Calculated properties

Within DD-r2SCANH, Ta substituting for Mg (4-fold site) in Mg2SiO4 (Cmc21) (1 in 12) (remark: doubtful) is found to have a calculated largest eigenvalue gap in the neighborhood of the Fermi level of 4.642 eV. When undoped Mg2SiO4 (forsterite, Pnma) is measured, the band gap is 7.8 eV.
Within DD-RSH-CAM, the Au_Sn defect in ilmenite cadmium metastannate (1 out of 8) (remark: doubtful) is found to have a calculated largest eigenvalue gap in the neighborhood of the Fermi level of 3.067 eV. In experiments on undoped CdSnO3 (ilmenite, R-3), the band gap is 3.07 eV.
A neutral Ti-on-Te antisite in a sheet of ZrTiSe2Te2 (36-atom cell) was studied in HSE06 (remark: doubtful), where its calculated largest eigenvalue gap in the neighborhood of the Fermi level equals 0.263 eV.
Within HSE06, Ba₃Sc₂Cu₂O₅S₂ (I4/mmm) is found to have a calculated largest eigenvalue gap in the neighborhood of the Fermi level of 2.979 eV and a calculated ε(lowest unoccupied) − ε(highest occupied) of 2.979 eV. When Ba3Sc2Cu2O5S2 (I4/mmm) is measured, the band gap is 3.27 eV (powder, diffuse reflectance).
Ga substituting for Si (site 1 of 2) in two-layer pseudowollastonite (CaSiO3) (C2/c) (1 in 6) was studied in HSE06, where its calculated largest eigenvalue gap in the neighborhood of the Fermi level equals 5.309 eV, its calculated ε(lowest unoccupied) − ε(highest occupied) equals 0.272 eV, its M_tot per cell equals 1 μ_B and its maximum site-projected spin moment equals 0.350 μ_B.
Within AM05, the Se_Cl defect in LiBaInCl₆ (P312) (with 5.56% selenium) is found to have a calculated largest eigenvalue gap in the neighborhood of the Fermi level of 1.816 eV and a calculated ε(lowest unoccupied) − ε(highest occupied) of 0.565 eV.
The Ni_P defect (site 2 of 2) in orthorhombic cadmium diphosphide (1 out of 16) was studied in r2SCAN+rVV10 (remark: doubtful), where its calculated largest eigenvalue gap in the neighborhood of the Fermi level equals 0.342 eV. Experiment gives undoped CdP2 (phase not stated) a band gap of 2.02 eV.
Within r2SCAN, alpha-TeVO₄ (remark: doubtful) is found to have a calculated largest eigenvalue gap in the neighborhood of the Fermi level of 0.981 eV.